Within HISS, inverse perovskite Sc3InN (under uniaxial strain of -3% in the [111] direction) is found to have a DOS within ~0.2 eV of E_F of 0.403 states/eV per atom, a strain energy per atom of 12.36 meV per atom and a stress along the uniaxial loading direction (positive for tension) of -7.633 GPa.
Within r2SCAN, Pd3Au (space group I4/mmm) is found to have a ρ_calc of 13.78 g/cm^3, a mean nearest-neighbour distance of 2.801 Å, an a-axis lattice constant of 3.963 Å, a lattice constant c of 7.920 Å and a d_min(Au–any atom) of 2.801 Å.
rhombohedral CuNiSn4 (space group R-3m) was studied in PBEsol, where its C33 equals 100.1 GPa, its C44 equals 30.76 GPa, its Voigt-Reuss-Hill Poisson ratio ν_VRH equals 0.378, its polycrystalline longitudinal sound velocity equals 3.787 km/s, its speed of sound (shear waves, polycrystal) equals 1.676 km/s and its Debye characteristic temperature from elastic data equals 205.0 K.
Within LDA, Si5CGe4 (space group I-4m2) (+3.6% shear strain between [110] and [001]) is found to have a DOS within ~0.2 eV of E_F of 0.070 states/eV per atom.
CaMg2PAs (space group P3m1) was studied in r2SCAN, where its a-axis lattice constant equals 4.286 Å, its lattice constant c equals 7.037 Å, its ρ_calc equals 2.885 g/cm^3 and its mean nearest-neighbour distance equals 2.689 Å.
orthorhombic CdHgSTe (space group Pmm2) ((001)-plane biaxial strain: +1.6%, cell clamped out of plane) was studied in r2SCAN (remark: without LO-TO splitting), where its highest phonon wavenumber at q = 0 (without LO–TO splitting) equals 243 1/cm.
Within PBEsol, wurtz-stannite MgCu2SiSe4 (sheared by +4.5% between the [010] and [100] axes) (remark: without LO-TO splitting) is found to have a highest phonon wavenumber at q = 0 (without LO–TO splitting) of 409 1/cm.
Within HSE06, Ta4NbW (space group C2/m) (+1.6% biaxial strain in the (010) plane, other dimensions held) is found to have a calculated band gap E_g of 0.0 eV.
In experiments on unstrained HgS (P3221), the volume is 23.55 Å³/atom (diffraction). Within r²SCAN+D4, cinnabar (mercury(II) sulfide) (space group P3_221) (biaxial ε_∥ = -4.5%, (10-10) plane) is found to have a mean atomic volume of 23 A^3/atom.
orthorhombic Nb2Mo4CuPt (space group Pmmm) was studied in PET-OMat-S (machine-learned potential), where its Hill shear modulus equals 58.00 GPa, its E_Hill equals 159.1 GPa, its Voigt-Reuss-Hill Poisson ratio ν_VRH equals 0.372, its polycrystalline longitudinal sound velocity equals 5.131 km/s, its speed of sound (shear waves, polycrystal) equals 2.318 km/s and its Debye characteristic temperature from elastic data equals 309.3 K.
cubic HgNi (space group Pm-3m) (biaxial ε_∥ = -2.25%, (001) plane) was studied in WC, where its DOS within ~0.2 eV of E_F equals 0.603 states/eV per atom, its average Fermi velocity equals 5.312 10⁵ m/s, its strain energy per atom equals 3.749 meV per atom and its mean in-plane stress (negative in compression) equals -1.870 GPa.
rhombohedral Ir3Cu (space group R-3m) was studied in PBEsol, where its mean atomic volume equals 14 A^3/atom.
orthorhombic Li2GeSiS4 (space group Fmm2) was studied in PET-OMat-S (machine-learned potential), where its lowest zone-center optical phonon frequency (negative if imaginary) equals 71.25 1/cm.
Within r2SCAN, SrCa2TeO6 (space group R-3) is found to have a ΔE_f of -2.5 eV per atom.
orthorhombic Ga3Al2P3Sb2 (space group Imm2) (biaxial ε_∥ = -1%, (001) plane) was studied in PBEsol, where its mean atomic volume equals 23 A^3/atom.
In the lab, FeS (P4/nmm) shows a volume of 16.98 Å³/atom (diffraction). tetragonal iron monosulfide (space group P4/nmm) was studied in r²SCAN+D3(BJ), where its mean atomic volume equals 16 A^3/atom.
Within r2SCAN, hexagonal NbZr2 (space group P6/mmm) is found to have a ΔE_f of 0.2 eV per atom.
Within r2SCAN, orthorhombic aluminium orthovanadate (space group Cmcm) (at the lattice parameters of ScVO4) is found to have a lowest zone-center optical phonon frequency (negative if imaginary) of -174.4 1/cm, a direction-averaged optical dielectric constant of 3.681 and an isotropically averaged refractive index n(λ → ∞) of 1.919.
Within PBEsol, triclinic Mg4SnGe3N8 (space group P1) is found to have a static dielectric constant of 10.
Within revTPSS, rhombohedral Mg2Cd2S3Te (space group R3m) (remark: doubtful: it includes the strain energy of another functional's geometry) is found to have a ΔE_f of -0.8 eV per atom.
monoclinic TlNbO4 (space group P2/c) was studied in SevenNet-0+D3(BJ) (machine-learned potential), where its ΔE_f equals -1.8 eV per atom.
Within PBEsol, orthorhombic Ta3W4Ti (space group Pmm2) is found to have a Debye characteristic temperature from elastic data of 265.5 K.
As measured, Al0.6Ga0.4N (alloy, wurtzite, P63mc) has a band gap of 4.72 eV (film, 295 K, optical transmission). Within M06-SX, orthorhombic Ga2Al3N5 (space group Imm2) (at p = 15 GPa) is found to have a calculated smallest valence-to-conduction band gap at the same k-point of 4.987 eV.
BeCdGe2Bi4 (space group I-4) was studied in HISS, where its calculated band gap E_g equals 0.0 eV.